Calculated properties

Compound & Space group & System & Method & Remark & Result & experiment \\
\hline
orthorhombic Hf2TiCrN4 & Pmm2, no. 25 & ε_biax = +1.6% in the (100) plane & GGA-PBEsol & - & largest N–ligand distance in the first coordination shell 2.257 Å; strain component in the direction normal to (100) -0.931 % & - \\
Zr2Ti2Si3 & C2/m & - & r²SCAN & - & calculated band gap E_g 0.00 eV & - \\
monoclinic Ca2GeS3 & C2/c, no. 15 & - & DFT-LDA & - & volume 20.9 Å³ per atom & - \\
tetragonal ScSe4 & P4/mcc, no. 124 & - & MACE-MPA-0 (machine-learned potential) & - & softest optical mode frequency at q = 0 (negative if unstable) 54.56 cm⁻¹ & - \\
Ba3ZrTi2O9 & Amm2 & +1% biaxial strain in the (001) plane & AK13 & doubtful & hole effective mass m_h* harmonically averaged over directions 1.724 mₑ & - \\
tetragonal Ti3WRu3Co & P4mm, no. 99 & - & TM & doubtful: it includes the strain energy of another functional's geometry & formation enthalpy -0.46 eV atom⁻¹ & - \\
C3H10Cl2N2O4 & P-1 & - & r2SCAN+D3(BJ) & doubtful: it includes the strain energy of another functional's geometry & formation enthalpy -0.18 eV atom⁻¹ & - \\
rhombohedral NbCo3NiAg & R3m, no. 160 & P = 4 GPa & r²SCAN & - & dilatation ΔV/V -1.987 % & - \\
monoclinic Cu4In3Bi & Cm, no. 8 & - & HSE12 & - & calculated band gap E_g 0.00 eV & - \\
rhombohedral SrCaIr3Rh & R-3m, no. 166 & R-3m-ordered, unlike-pair fraction 25% & PET-OMat-S (machine-learned potential) & - & relative energy vs. R3m ordering -7.083 meV/atom & - \\
tetragonal OsCuC5N6O & I4mm, no. 107 & - & r²SCAN & - & density 2.313 g/cm^3; mean nearest-neighbor separation 1.261 Å; lattice parameter along the a axis 7.285 Å; c-axis lattice parameter 11.20 Å; Os-site bond distance averaged over the first neighbor shell 1.784 Å & - \\
tetragonal MnPtNi2N & P4/mmm, no. 123 & ↑↑↓ spin order & GGA-PBEsol & - & mean nearest-neighbor separation 2.047 Å & - \\
orthorhombic Sr3GeH2 & Cmcm, no. 63 & - & GGA-PBEsol & doubtful: the gap is so narrow that the bands may be inverted & hole effective mass m_h* harmonically averaged over directions 0.843 mₑ & - \\
Fe3PtNi4 & C2/m & - & GGA-PBEsol & - & formation enthalpy -0.09 eV atom⁻¹ & - \\
K2CdSnI6 & R3 & -2% biaxial strain in the (0001) plane & MGGAC & - & m_e* 0.37 mₑ & - \\
tetragonal ZrPd2Si3 & I4/mmm, no. 139 & - & r²SCAN & - & lattice parameter along the a axis 3.975 Å; c-axis lattice parameter 24.58 Å; density 6.640 g/cm^3; mean nearest-neighbor separation 2.463 Å & - \\
trigonal ordered CuGa0.5Al0.5O2 & P-3m1, no. 164 & - & revTPSS & doubtful & hole effective mass m_h* harmonically averaged over directions 3.047 mₑ & - \\
orthorhombic C2HgN2O2 & Cmce, no. 64 & - & HSE06+BSE & - & E_b (lowest direct exciton) 1.726 eV; lowest bright exciton energy 4.297 eV; n(589 nm) with excitonic effects 1.910 & - \\
CS2 & P42/mnm & at 2 GPa & rVV10 & without LO-TO splitting & top zone-centre optical mode 1479 cm⁻¹ & CS2 (Cmce) at ambient pressure: highest zone-centre phonon = 1530 cm⁻¹ (ATR infrared) \\
orthorhombic BaCd3O4 & Cmmm, no. 65 & - & mBEEF & doubtful: the gap is so narrow that the bands may be crossed or inverted & calculated min. direct gap 0.568 eV & - \\
KMgF3 & Pm-3m & on the lattice of KCdF3 & GW (G0W0 from PBE) & - & calculated min. direct gap 9.684 eV & - \\
tetragonal Lu3O4At & P4/mmm, no. 123 & - & GGA-PBEsol & - & Hill shear modulus 33.37 GPa; Young's modulus E in the Hill approximation 87.17 GPa; C11 200.6 GPa; C12 74.54 GPa; C13 26.21 GPa & - \\
As2STe2 & R-3m & - & r2SCAN+rVV10 & - & volume 25.7 Å³ per atom & - \\
rhombohedral In4BaAs2 & R-3m, no. 166 & lattice fixed to that of Li4BaAs2 & r²SCAN & - & calculated band gap E_g 0.00 eV & - \\